First-principles data

compound & symmetry & case & functional & remark & result & experiment \\
\hline
Ca2ZnCdP2 & P2/m & 2 + 2 superlattice & DFT (r2SCAN) & - & median energy of the optical transitions 3.649 eV & - \\
Cr8InGa & P4/n & 2 + 2 superlattice & DFT-PBEsol & - & volume 12.2 Å³ per atom & - \\
Co & Fm$\bar{3}$m, #225 & - & DFT-PBEsol & doubtful & density 9.416 g/cm³ & density = 8.8 g/cm³ (fcc, 298 K) \\
HgCdC$_{2}$N$_{4}$ & R$\bar{3}$m, #166 & superlattice period 2 + 2 & DFT-PBEsol & - & calculated band gap 1.17 eV & - \\
CsGdSeS & P2/c & 2 + 2 superlattice & DFT (r2SCAN) & doubtful: it includes the strain energy of another functional's geometry & formation energy -2.04 eV per atom & - \\
TaNbPd & P4/nbm & 2 + 2 superlattice & DFT (r2SCAN) & - & volume 17.4 Å³ per atom & - \\
BSe & - & two-dimensional (2D) nanosheet, parallel-stacked bilayer, Se on top of B & r2SCAN+rVV10 & - & electron affinity 3.05 eV & - \\
Al$_{2}$Rb$_{2}$AsP & P2/c, #13 & superlattice period 2 + 2 & MS1 & doubtful: it includes the strain energy of another functional's geometry & formation energy -0.53 eV per atom & - \\
FePrSi$_{2}$ & Cmcm, #63 & - & mBEEF & - & density of states within about 0.4 eV of the Fermi level 0.967 states/eV per atom; spin polarisation near the Fermi level 36.55 %; largest spin moment on one atom 2.061 μB & - \\
IrSiP & Pmn2$_{1}$, #31 & - & PET-OMAD-S (machine-learned potential) & - & bulk modulus 192 GPa & - \\
GaTi$_{2}$C & R3m, #160 & - & DFT (r2SCAN) & - & density of states within about 0.4 eV of the Fermi level 0.372 states/eV per atom & - \\
Au$_{10}$CrTi & Pmma, #51 & superlattice period 2 + 2 & DFT (r2SCAN) & - & volume 17.3 Å³ per atom & - \\
Pb$_{3}$Fe$_{2}$Mn$_{4}$Ge$_{3}$ & Pmmm, #47 & superlattice period 1 + 1 & PET-OMat-S (machine-learned potential) & - & bulk modulus 83 GPa & - \\
Co$_{4}$Ir$_{2}$MoNb & Pm, #6 & superlattice period 1 + 1 & DFT (LDA) & - & density of states within about 0.4 eV of the Fermi level 0.896 states/eV per atom & - \\
BiK$_{2}$RbCs$_{3}$As & P3m1, #156 & superlattice period 1 + 1 & PET-OMAD-S (machine-learned potential) & - & formation energy -0.34 eV per atom & - \\
Al$_{2}$AsP & P$\bar{6}$m2, #187 & superlattice period 3 + 3 & PET-MAD-S 1.6 (machine-learned potential) & - & formation energy -0.36 eV per atom & - \\
TaSe2 & R-3m & - & r2SCAN-L & - & density of states within about 0.4 eV of the Fermi level 0.491 states/eV per atom & - \\
zinc-blende SiGe & F-43m & - & GFN1-xTB (tight binding) & - & volume 23.1 Å³ per atom & - \\
Ni$_{3}$Sb & P6$_{3}$/mmc, #194 & - & DFT-PBEsol & - & calculated band gap 0.00 eV & - \\
PbAt2 & - & sheet & rVV10 & - & electron affinity 4.05 eV & - \\
ScAgCuIn & F-43m & - & DFT (r2SCAN) & - & volume 17.7 Å³ per atom & - \\
CoRh$_{3}$ & Pm$\bar{3}$m, #221 & - & DFT-PBEsol & doubtful & density of states within about 0.4 eV of the Fermi level 1.482 states/eV per atom & - \\
InAg$_{3}$ & I4/mmm, #139 & - & DFT (r2SCAN) & - & formation energy -0.05 eV per atom & - \\
Cu$_{3}$TiHf & P4mm, #99 & superlattice period 1 + 1 & DFT (r2SCAN) & - & density of states within about 0.4 eV of the Fermi level 0.414 states/eV per atom; spin polarisation near the Fermi level 2.34 %; largest spin moment on one atom 0.341 μB & - \\
CoMn$_{5}$ & Cmmm, #65 & - & MACE-MPA-0 (machine-learned potential) & - & formation energy -0.04 eV per atom & - \\
anatase-type SnO$_{2}$ & - & - & DFT-PBEsol & - & volume 13.8 Å³ per atom & SnO2 (P42/mnm): volume = 11.97 Å³/atom (diffraction) \\
PbCaP$_{2}$ & I$\bar{4}$2d, #122 & - & DFT (r2SCAN) & doubtful: two programs disagree under PBEsol & mean electron effective mass 0.67 electron masses & - \\
Ru2NiAl & Fm-3m & - & SevenNet-0 (machine-learned potential) & - & formation energy -0.20 eV per atom & - \\
ZnAg$_{4}$Sr$_{2}$Ge$_{3}$ & P$\bar{4}$m2, #115 & - & PET-OMAD-S (machine-learned potential) & - & shear modulus (Hill average) 21.65 GPa; Young's modulus (Hill average) 58.58 GPa; elastic constant C11 101.3 GPa; elastic constant C12 31.70 GPa; elastic constant C13 61.11 GPa; elastic constant C33 92.82 GPa & - \\
cubic ScN & - & - & DFT (r2SCAN) & - & shear modulus (Hill average) 168.4 GPa; Young's modulus (Hill average) 400.0 GPa; elastic constant C11 419.3 GPa; elastic constant C12 110.4 GPa; elastic constant C44 178.5 GPa; Poisson's ratio (Hill average) 0.188 & - \\
TaHfTi$_{2}$C$_{2}$N$_{2}$ & C2/m, #12 & superlattice period 2 + 2 & DFT (LDA) & - & density of states within about 0.4 eV of the Fermi level 0.346 states/eV per atom & - \\
Mo$_{2}$NbZrSiGe & P2$_{1}$, #4 & superlattice period 2 + 2 & HISS & - & calculated band gap 0.00 eV & - \\